Calculated properties

Calculations on Zr substituting for Ti in TiSb2 in I4/mcm (1 in 8) with DFT (PBEsol) yield a D(E) averaged from about 0.4 eV below to about 0.4 eV above E$_{F}$ of 0.422 states/eV per atom.

With SevenNet-l3i5 (machine-learned potential), we obtain for Mg2GeSiN4 in Pc a G$_{VRH}$ of 90.19 GPa, a modulus of elasticity (Hill average) of 227.1 GPa and a polycrystalline Poisson's ratio ν (Hill average) of 0.259.

With DFT (PBEsol), we obtain for a neutral Al monovacancy in β-aluminum trihydride (64-atom host supercell, Al-rich regime) (remark: doubtful: it includes the strain energy of another functional's geometry) an E$_{f}$ of 7.05 eV.

Calculations on an atomically thin sheet of Bi$_{2}$Sb$_{2}$Se$_{3}$STe$_{2}$ in Pm (2-layer stack) with PBE+D3 (remark: doubtful) yield an E$_{vac}$ − E$_{VBM}$ of 5.27 eV.

With SevenNet-0 (machine-learned potential), we obtain for LaTaO4 in C2/m a cell volume per atom of 17.0 Å³/atom. Experimentally, LaTaO4 (Cmc21) has a volume of 13.72 Å³/atom (diffraction).

Calculations on a (100)-oriented surface of B19 MoIr in Pmma (t$_{film}$ = 13.4 Å) with DFT (PBE) yield a surface energy σ of 2.49 J/m2.

Calculations on the (100) surface of InAlP2 in Pmn21 (8.0 Å film) with hybrid DFT (HSE06) yield a computed VBM–CBM gap of 2.67 eV. Experimentally, In0.5Al0.5P (zincblende random alloy, F-43m) has a smallest direct gap of 2.6 eV (film, low-temperature optical absorption).

Calculations on a neutral Ge vacancy (site 2 of 2) in Ge2SbAsTe5 in P3m1 (36-atom cell) with rev-vdW-DF2 yield a mean radial displacement of the defect's first coordination shell (positive outward) of -0.047 angstrom and a greatest distance moved by any host atom of 0.408 angstrom.

With DFT-LDA, we obtain for a (11-20)-oriented surface of GaBP$_{2}$ in R3m (t$_{film}$ = 3.5 Å) a CBM depth below vacuum of 4.37 eV.

Calculations on the (110) surface of rock-salt NaCl in Fm-3m (15.8 Å film) with DFT (PBE) yield an E$_{vac}$ − E$_{VBM}$ of 6.28 eV. Measurements on NaCl (Fm-3m) find an ionisation energy of 8.54 eV (photoelectric threshold).

Calculations on rutile TiO2 in P42/mnm with hybrid DFT (HSE06) yield a computed minimum direct energy gap of 3.257 eV. Measurements on it find a smallest direct gap of 3.2 eV (rutile).

Calculations on an atomically thin sheet of PdPtSe$_{2}$S$_{2}$ in P-1 (layer count 1) with DFT-LDA yield a cleaving energy of 0.43 J/m2.

With DFT (PBEsol), we obtain for Al substituting for Mg (10-fold site) in Mg$_{4}$GaBi intermetallic in R-3m (on 1 of 16 sublattice sites) a substitution energy E$_{sub}$ of 0.56 eV.

With DFT (r2SCAN), we obtain for a (10-10)-oriented surface of Ga$_{6}$AsP$_{2}$Sb$_{3}$ in P31m (t$_{film}$ = 12.5 Å) an E$_{vac}$ − E$_{VBM}$ of 4.84 eV.

With DFT (r2SCAN), we obtain for Nb substituting for Ti in TiWAl$_{6}$ intermetallic in P4/mmm (on 1 of 4 sublattice sites) (remark: doubtful: it includes the strain energy of another functional's geometry) a substitution energy E$_{sub}$ of -0.08 eV.

Calculations on ThRu$_{2}$Ge$_{2}$ (thorium ruthenium germanide) in I4/mmm with DFT (PBEsol) yield a cell volume per atom of 17.8 Å³/atom.

Calculations on LiSbSn$_{2}$O$_{6}$ in R3 with DFT (PBE) yield a static dielectric constant of 33.9.

Calculations on InGaS3 in R3c with HSE06@PBE yield a computed VBM–CBM gap of 1.27 eV. Experimentally, InGaS3 (P61) has a band gap of 2.73 eV (imaging spectroscopic ellipsometry).

Calculations on a (100)-cut slab of IrSi (iridium monosilicide) (~8 Å thick, outermost Si replaced by C) with DFT (r2SCAN) (remark: doubtful) yield a D(E) averaged from about 0.2 eV below to about 0.2 eV above E$_{F}$ of 0.294 states/eV per atom.

Calculations on the (110) surface of TiVSi4 in F222 (6.1 Å film) with DFT (PBE) yield a work function of 4.23 eV.

With DFT (PBE), we obtain for Sr$_{2}$ZrTiO$_{6}$ (strontium zirconium titanium oxide) in I4/m a computed minimum direct energy gap of 2.648 eV.

Calculations on a (110)-oriented surface of MnFeNi$_{2}$ intermetallic in P4mm (t$_{film}$ = 3.5 Å) with DFT (PBE) yield a work function of 4.54 eV.

With DFT (PBEsol), we obtain for a (100)-oriented surface of Mg$_{3}$F$_{2}$Br$_{4}$ in I4/mmm (t$_{film}$ = 15.4 Å) an average nearest-neighbor distance ⟨d$_{NN}$⟩ of 2.261 angstrom, a distance between the top and bottom atomic planes of the slab of 15.53 angstrom and a minimum distance between any two atoms of 1.867 angstrom.

Calculations on PbGeO$_{3}$ (lead metagermanate) in C2/m with HSE06@PBE yield a computed minimum direct energy gap of 2.325 eV.